First-principles data

We ran LDA on RP-structured Sr2TiO4 ((001) film at -3% biaxial strain, space group Cmce, the ideal Ruddlesden-Popper cell's axes a ≤ b) (remark: the same calculation in PBEsol on the r2SCAN+rVV10 structure missed its lab check) and found that its ion-clamped dielectric constant in the a direction is 5.24, its ε_∞ (E ∥ b) is 5.24 and its c-axis electronic dielectric constant is 4.78.
When the Σ11 (332)[1-10] symmetric tilt grain boundary in CsCl-type NiAl is calculated with RPBE (remark: not checked against measurements), the σ_GB (grain boundary energy) is 0.740 J/m².
We ran RPBE ΔSCF on r2SCAN+rVV10 geometries on a Cl atom (bonded to Si) of intact adsorbed SiCl2 on pristine ruthenium (0001) substrate (adsorbed at a surface density of 0.99 × 10¹⁴ per cm²) (remark: not checked against measurements; at best metastable, as a reacted form is lower) and found that its Cl 2p3/2 binding energy shift relative to Cl bonded to Si in gas-phase SiCl2 (work function of the adsorbate-free surface added) is -2.42 eV.
When a free pair of neutral hydrogen and yttrium atoms (putative electronic ground state) is calculated with scalar-relativistic r2SCAN, the gap from the lowest to the next electron configuration found with the atoms 0.6 Å apart is 0.28 eV, the gap from the lowest to the next electron configuration found with the atoms 0.7 Å apart is 0.62 eV, the gap from the lowest to the next electron configuration found with the atoms 0.8 Å apart is 0.83 eV, the gap from the lowest to the next electron configuration found with the atoms 0.9 Å apart is 0.85 eV, the gap from the lowest to the next electron configuration found with the atoms 1 Å apart is 0.79 eV and the gap from the lowest to the next electron configuration found with the atoms 1.1 Å apart is 0.68 eV.
When a free pair of neutral aluminum and hafnium atoms (lowest state found, referenced to the free atoms) is calculated with scalar-relativistic ωB97M-V (remark: not checked against measurements; lacks spin-orbit coupling, which matters here), the two-body interaction energy at 1.5 Å separation is 14.29 eV, the two-body interaction energy at 1.6 Å separation is 9.526 eV, the two-body interaction energy at 1.8 Å separation is 4.036 eV, the two-body interaction energy at 2 Å separation is 1.276 eV, the two-body interaction energy at 2.2 Å separation is -0.472 eV and the two-body interaction energy at 2.4 Å separation is -1.327 eV.
We ran PBEsol on ScGe (Cmcm) (with b the longest axis and c the shortest) and found that its a-axis lattice constant is 3.977 angstrom, its unit-cell parameter b is 10.001 angstrom and its cell parameter along the c axis is 3.737 angstrom. Measurements on it find a = 4.007, b = 10.06, c = 3.762 Å (powder, diffraction, on the paper's own axes).
When the reaction H* + H* → H2(g) (recombinative desorption) at two neighbouring rebonded atoms at a step's foot (Si-H and Si-H) on otherwise Cl-covered Si(001)-2×1 with rebonded SB steps (4.73 nm² cell) is calculated with RPBE//r2SCAN+rVV10 (remark: not checked against measurements), the reaction energy with products at infinite separation is 2.12 eV, the reaction energy with products still adsorbed is 2.13 eV and the E_des of the gaseous product is -0.01 eV.
We ran r2SCAN+rVV10//rev-vdW-DF2 on Ir(CH2CCH2)(CO)3 adsorbed on Ir(111) (remark: the same calculation in rev-vdW-DF2 missed its lab check; some starts fell apart, so it may be short-lived) and found that its formation energy relative to Ir(s), CH4(g), H2O(g) and H2(g) is 6.63 eV.
We ran transition-state theory on optB88-vdW//r2SCAN+rVV10 on the reaction MoOF4 → MoOF3* + F* at a full inhibitor layer of butanethiol (bound by BuSH → C4H9S* + ½ H2; 5.9 per nm²), less one molecule per cell, on clean (110) surface of molybdenum (supercell area 1.54 nm², p_gas = 10 Pa) (remark: not checked against measurements; from a constrained structure, not a true saddle; the adsorbed precursor is ionized, so this holds only at about one per cell; the inhibitors move aside, over an unknown barrier; the top may be a constrained point on the way into the layer; with estimated vibrations) and found that its log k (base 10, k in s⁻¹) for the surface reaction from the adsorbed state at 400 °C is 8.5.
We ran r2SCAN on a (11-20)-oriented GeTe surface (R3m) (polar rhombohedral structure, 16.8 Å slab, with a stepped cut in a cell of 6.08 × 8.81 Å at 94°, for the outermost Te atom) and found that its QTAIM atomic charge is -0.43 e and its closest Te-Ge contact is 2.72 angstrom.
When gaseous COBr⁻ (singlet, in loosely held pieces, anion of: bromooxocarbon) is calculated with ωB97X-D3(BJ), the distance between the carbon and oxygen atoms is 1.130 angstrom, the distance between the carbon and bromine atoms is 3.306 angstrom and the bond angle ∠(Br–C–O) is 99 deg.
We ran transition-state theory on RPBE//r2SCAN+rVV10 on the etch step (*O)SiF3 + HCl(g) → *OH + SiClF3(g) (HCl breaking the last Si-O back bond) on hydroxylated α-cristobalite SiO2(101) (4.9 OH/nm², single silanols) (lateral cell size: 1.63 nm²) (remark: r2SCAN+rVV10 missed its lab check on barriers) and found that its log10 reaction rate (s⁻¹ per free site, from gas, 1 Torr, 25 °C) is -20.4, its log10 reaction rate (s⁻¹ per free site, from gas, 1 Torr, 250 °C) is -10.8 and its log10 reaction rate (s⁻¹ per free site, from gas, 1 Torr, 600 °C) is -5.6.